DFT results

B4 Nb3 Ti1 in #25, C_B center (site 4 of 4), 1 in 16
functional: HSE06
density of states within about 0.4 eV of the Fermi energy: 0.188 states/eV per atom

MgCu2In, (110) film, about 11 Å thick
functional: r2SCAN
calculated band-gap energy: 0.00 eV

Al3 Dy1, (111)-oriented slab, about 7 Å thick, with La for the outermost Dy
functional: HSE06
density of states within about 0.2 eV of the Fermi energy: 0.478 states/eV per atom
largest local spin magnetic moment μ_spin: 4.998 μB

Al9 Pd2 Sr3 in #71, Sn_Al center (4-fold site), 5.56% Sn
functional: r2SCAN+D3(BJ)-ATM+SOC
density of states within about 0.4 eV of the Fermi energy: 0.369 states/eV per atom

ordered Hg₀.₂₅Zn₀.₇₅S₀.₇₅Te₀.₂₅ in #160, neutral V_Zn center (site 2 of 3), 32-atom cell
functional: HSE12s
remark: doubtful: the moment doesn't fit the electron count, so bands are partly filled on this k-mesh
calculated widest band gap in the vicinity of the Fermi level: 0.694 eV
calculated highest occupied to lowest unoccupied eigenvalue gap: 0.000 eV
net spin magnetic moment per cell: 1 μB
largest local spin magnetic moment μ_spin: 0.353 μB

Ag2 La1 Zn2 in #139, (100) surface, 6.4 Å film
functional: r2SCAN
mean NN distance: 2.666 Å
vertical distance between the film's topmost and bottommost nuclei: 4.257 Å
shortest interatomic distance: 2.416 Å

ZrTaC2 in P4/nmm
functional: r2SCAN+SOC
density of states within about 0.2 eV of the Fermi energy: 0.227 states/eV per atom

ordered In₀.₆Al₀.₄Sb in #119, neutral V_Sb center (next to 2 Al and 2 In), 30-atom cell, from the pure elements
functional: PBEsol
energy of formation: 2.59 eV

Mo2 Re1 Ti5 in #25
functional: r2SCAN
mean interatomic distance between rhenium and its 8 nearest neighbouring atoms: 2.686 Å

Hg1 S3 Zn2 in #156
functional: Stillinger-Weber (force field)
lowest optical-branch frequency at the BZ center (negative for an imaginary mode): 56.31 cm-1

rock-salt TaC, Rh_Ta center, 1 in 16
functional: PBEsol
density of states within about 0.4 eV of the Fermi energy: 0.364 states/eV per atom

Cs2NaFeCl6 double perovskite in Fm-3m, (110) surface, 14.5 Å film
functional: HSE06
calculated band-gap energy: 2.79 eV
measured: bulk Cs2NaFeCl6 (cubic ordered double perovskite, Fm-3m): band gap = 2.48 eV (single crystal, 90 K, optical absorption)

moganite (SiO₂)
functional: HSE06
calculated widest band gap in the vicinity of the Fermi level: 7.795 eV
calculated highest occupied to lowest unoccupied eigenvalue gap: 7.795 eV
measured: SiO2 (amorphous, fused silica): band gap = 9.0 eV (298 K)

Ag1 Sr2 in #140
functional: WC
density of states within about 0.2 eV of the Fermi energy: 0.853 states/eV per atom

MgZr2 in C2/m, (10-11) surface, 8.2 Å film
functional: PBEsol
work function: 4.01 eV

ordered VW₀.₅Mo₀.₅S₄ in #156, neutral interstitial vanadium, 36-atom cell
functional: r2SCAN
remark: doubtful
density of states within about 0.4 eV of the Fermi energy: 0.358 states/eV per atom
spin polarisation of the electronic states near the Fermi level: -1.24 %
net spin magnetic moment per cell: 4.606 μB
largest local spin magnetic moment μ_spin: 2.024 μB